Computed values

With DFT (PBE), we obtain for the point defect Ge_Al (site 1 of 2) in ordered Ga0.75Al0.25As (Cm) (1 in 4) (remark: doubtful: it includes the strain energy of another functional's geometry) a substitution energy E_sub of 1.45 eV.
Calculations on a (0001)-oriented corundum-type In2O3 surface (12.1 Å film) with HSE06@PBE yield a CBM depth below vacuum of 4.86 eV. When In2O3 (Ia-3) is measured, the electron affinity is 4.45 eV.
With r2SCAN meta-GGA, we obtain for the point defect V_Bi⁰ in Bi2O11Ti4 (C2/m) (34-atom cell, from the pure elements) (remark: doubtful: it includes the strain energy of another functional's geometry) an E_form of 6.82 eV.
With DFT (PBE), we obtain for CsCl-type FeTi a lattice parameter along the a axis of 2.950 Å. Experiment gives FeTi (Pm-3m) a = 2.978 Å (B2 (CsCl type), composition approximately 50 at.% Fe).
With DFT (PBEsol), we obtain for Si an average volume per atom of 20.1 Å³ per atom. In experiments on Si (Fd-3m), the volume is 20.02 Å³/atom (300 K, diffraction).
With RPBE, we obtain for CrFe2 (P-3m1) an electronic density of states near the Fermi level (within about 0.2 eV) of 0.984 states/eV per atom, an average electron speed at the Fermi level of 3.409 10⁵ m/s, a spin polarization near the Fermi level of 17.72 % and a largest local spin magnetic moment μ_spin of 2.012 Bohr magnetons.
Calculations on a (110)-oriented B2 MoTa surface (9.0 Å film) with PET-OMAD-S (machine-learned potential) yield a surface energy σ of 2.89 J/m2.
Calculations on a (001)-oriented ordered Al0.5Ga0.5P surface (Pmmn) (14.4 Å film) with DFT-LDA yield a WF of 5.10 eV.
Calculations on the point defect Pb_Sn in Hf3SnZr2 (Pmm2) (12.5% Pb) with DFT (PBEsol) yield an electronic density of states near the Fermi level (within about 0.4 eV) of 0.941 states/eV per atom.
With SevenNet-l3i5 (machine-learned potential), we obtain for the point defect Sb_S in Cd3SSe2 (P-3m1) (1 in 4) a substitution energy E_sub of 1.60 eV.
Calculations on the point defect As_Si (site 1 of 4) in Pt3Si4Ti (Pm) (1 in 16) with r2SCAN meta-GGA yield a substitution energy E_sub of 0.39 eV.
Calculations on a neutral Zn vacancy in CdZnTe2 (R3m) (28-atom cell) with DFT (PBE) yield an average nearest-neighbor outward relaxation at the defect site of -0.089 Å and a largest displacement magnitude among host-lattice atoms of 0.256 Å.
With HSE06@PBE, we obtain for a sheet of orthorhombic GeS (Pnma) (2 layers) a computed band-gap energy of 2.03 eV. When GeS (Pnma) is measured, the band gap is 1.6 eV (nanostructure, 60 layers, absorption edge).
Calculations on a (001)-oriented film of CZr (about 9 Å thick, with Hf for the outermost Zr) with MS2 yield a computed band-gap energy of 0.00 eV.
Calculations on a (010)-oriented Al3AsSb2 surface (Imm2) (19.1 Å film) with PBE+D3 yield an ionization energy of 4.84 eV.
With DFT (PBEsol), we obtain for a (100)-oriented AlO3Sc surface (C2/m) (6.2 Å film) a CBM depth below vacuum of 2.15 eV.
Calculations on the point defect Sb_Mo in MoNbS2Se2 (P-6m2) (1 in 4) with TPSS (remark: doubtful: it includes the strain energy of another functional's geometry) yield a substitution energy E_sub of 4.22 eV.
With DFT (PBEsol), we obtain for the point defect Pb_In (site 3 of 3) in Al3AsIn3P5 (P3m1) (1 in 12) a substitution energy E_sub of 1.40 eV.
With r2SCAN+D3(BJ), we obtain for the point defect Hf_Ti in MoS4Ti (P-6m2) (1 in 4) a lattice parameter along the a axis of 3.268 Å, a lattice parameter c of 12.18 Å, an average bond length at the dopant site (6 nearest neighbors) of 2.484 Å and a volumetric strain based on volume per atom of 1.875 %.
Calculations on a neutral Si interstitial in GeSi7 (Amm2) (32-atom cell, Si-rich) with DFT-LDA (remark: doubtful: it includes the strain energy of another functional's geometry) yield an E_form of 3.05 eV.
With SevenNet-l3i5 (machine-learned potential), we obtain for rhombohedral KNbO3 (R3m) an average volume per atom of 13.7 Å³ per atom. Experimentally, KNbO3 (P4mm) has a volume of 12.98 Å³/atom (diffraction).
Calculations on a (11-20)-oriented AsBiMn2 surface (P-6m2) (3.8 Å film) with WC (remark: doubtful: it includes the strain energy of another functional's geometry) yield a surface energy σ of 0.78 J/m2.
With r2SCAN0, we obtain for a (110)-oriented chalcopyrite AlCuSe2 surface (I-42d) (6.0 Å film) a computed direct band gap of 2.660 eV. Experimentally, bulk AlCuSe2 (chalcopyrite, I-42d) has a band gap of 2.7 eV (298 K).
Calculations on a (110)-oriented CoRuTaTi surface (P4mm) (8.6 Å film) with DFT (PBEsol) yield a WF of 4.52 eV.
With DFT (PBE), we obtain for the point defect V_S⁰ (site 3 of 6) in a sheet of Bi3S6Sb (30-atom cell, from the pure elements) an E_form of 1.16 eV.
Calculations on the point defect V_Mg⁰ in a sheet of ordered Mg0.5Cd0.5Cl2 (24-atom cell) with vdW-DF2 yield an ionization energy of 8.22 eV.
With DFT (PBE), we obtain for the (101) surface of ScV4N5 (P4/mmm) (8.5 Å film) (remark: doubtful: the cells may differ in a second way, such as a distortion that only some of them made, so their differences needn't come from the stated change) an average nearest-neighbor distance ⟨dNN⟩ of 1.857 Å, a film thickness (nucleus to nucleus) of 5.931 Å and a shortest interatomic distance of 1.781 Å.
With RPBE, we obtain for a (110)-oriented MgMnN2 surface (I-42d) (4.8 Å film) (remark: doubtful) a WF of 3.66 eV.
Calculations on a (100)-oriented CoNi2PtSi4 surface (P21/m) (7.7 Å film) with DFT (PBEsol) yield a WF of 5.13 eV.
With revPBE, we obtain for a (110)-oriented CoMnPd2 surface (Pmmm) (8.9 Å film) (remark: doubtful: it includes the strain energy of another functional's geometry) a surface energy σ of 1.26 J/m2.
Calculations on a 2D form of ordered W0.5Mo0.5TeSe with WC yield a WF of 4.65 eV.
Calculations on a (001)-oriented MnP-type PdSi surface (9.1 Å film) with optB88-vdW yield a surface energy σ of 1.66 J/m2.